Simulation summary

NbW2 in Cmcm, under biaxial strain of +2.4% in the (100) plane, other dimensions fixed by HISS+SOC → calculated band gap 0.00 eV
Cu2HgBr3I in P1 by DFT (PBEsol) → calculated band gap 0.34 eV
foordite Nb2O6Sn, under biaxial strain of -3% in the (001) plane by HSE06 hybrid DFT → calculated band gap 2.44 eV [lab value: unstrained Nb2O6Sn (C2/c): optical gap = 2.3 eV (powder, diffuse reflectance)]
Cd2Pb2S3Te in Pm, +3% [010] uniaxial strain by DFT (PBEsol) → calculated band gap 0.89 eV
InN4Sc2Y in Pmmm by DFT (PBEsol) → calculated band gap 0.61 eV
Fe2Si in P-3m1, under biaxial strain of +1% in the (0001) plane by HSE06 hybrid DFT → calculated band gap 0.00 eV
Hf2S4Se2Sn in P3m1 by HISS → calculated band gap 1.61 eV
CaSbSc in P4/nmm by AM05+SOC → calculated band gap 0.00 eV
antiperovskite OSnSr3, under biaxial strain of +2.4% in the (001) plane by HSEsol → calculated band gap 0.00 eV
SbAsO4 in I41md by HSE06 hybrid DFT → calculated band gap 2.21 eV
Ti2Ru3Ga in P4/mmm by DFT-LDA → calculated band gap 0.00 eV
AlB3P2Sb2 in Cmm2 by WC → calculated band gap 0.00 eV
BiFrN2 in Fd-3m, at the lattice parameters of FrNbN2 by M08-SO → calculated band gap 2.49 eV
C3Cd2 in C2/m by HSE06 hybrid DFT → calculated band gap 1.03 eV
AlLiTe2 in P3m1 by HSE06 hybrid DFT → calculated band gap 1.23 eV
ZrTaRu in I4mm by DFT (PBEsol) → calculated band gap 0.00 eV
Mg2Te3O in P21 by r2SCAN meta-GGA → calculated band gap 1.24 eV
Li4CaBi2 in R-3m by DFT-LDA → calculated band gap 0.51 eV
CoMn4PdTa6 in I4/mmm by WC → calculated band gap 0.00 eV
Ca3WO6 in C2/m by GW (G₀W₀@PBE) → calculated band gap 4.86 eV [lab value: Ca3WO6 (P21/c): band gap = 3.6 eV (powder, diffuse reflectance)]
NaBaAgSnS4 in I-4, at 1 GPa by r2SCAN meta-GGA → calculated band gap 1.65 eV
Hf2Se4TaTe2 in P3m1, +1% [1-100] uniaxial strain by HSE06+D3(BJ) → calculated band gap 0.00 eV
orthorhombic BaSi2, under biaxial strain of -0.8% in the (010) plane by GW (G₀W₀@r²SCAN) → calculated band gap 1.39 eV [lab value: unstrained BaSi2 (orthorhombic BaSi2 type, Pnma): band gap = 1.3 eV (300 K, indirect)]
Se2Y in P4/nmm by optPBE-vdW → calculated band gap 0.00 eV